First-principles data

CTiW (P3m1, trigonal), P = 10 GPa / r2SCAN / average volume per atom: 12.1 Å^3/atom
ordered Si₀.₅Sn₀.₅ (Cm, monoclinic) / r2SCAN / average volume per atom: 27.0 Å^3/atom
trigermanium tetranitride (Ge₃N₄) (I4̄3d, cubic) / PET-MAD-S 1.6 (machine-learned potential) / average volume per atom: 11.2 Å^3/atom
Ag₅Ba₂LaS₆ (C2/m, monoclinic), +1.2% biaxial strain parallel to (001) / PBEsol / average volume per atom: 23.2 Å^3/atom; vs lab value: unstrained Ag5Ba2LaS6 (C2/m): volume = 23.47 Å³/atom (diffraction)
MoN₂Ti (P3m1, trigonal) / PBEsol / average volume per atom: 9.6 Å^3/atom
ordered IrAl₀.₂₅Ga₀.₇₅ (Im3̄m, cubic) / LAK / average volume per atom: 14.0 Å^3/atom
N₇Ti₃Zr₄ (C2/m, monoclinic) / PBEsol / average volume per atom: 10.8 Å^3/atom
Co₆TaW (P6̄m2, hexagonal), +1.5% biaxial strain parallel to (0001) / LDA / average volume per atom: 11.3 Å^3/atom
Mg₄SSe₂Te (Amm2, orthorhombic) / LDA / average volume per atom: 26.1 Å^3/atom
Al₂O₆ScY (P3̄m1, trigonal) / optB88-vdW / average volume per atom: 11.3 Å^3/atom
CPbTi₂ MAX phase, -0.75% biaxial strain parallel to (0001) / PET-OMAD-S (machine-learned potential) / average volume per atom: 15.1 Å^3/atom
SnReSe4 (P2/m) / rev-vdW-DF2 / average volume per atom: 23.2 Å^3/atom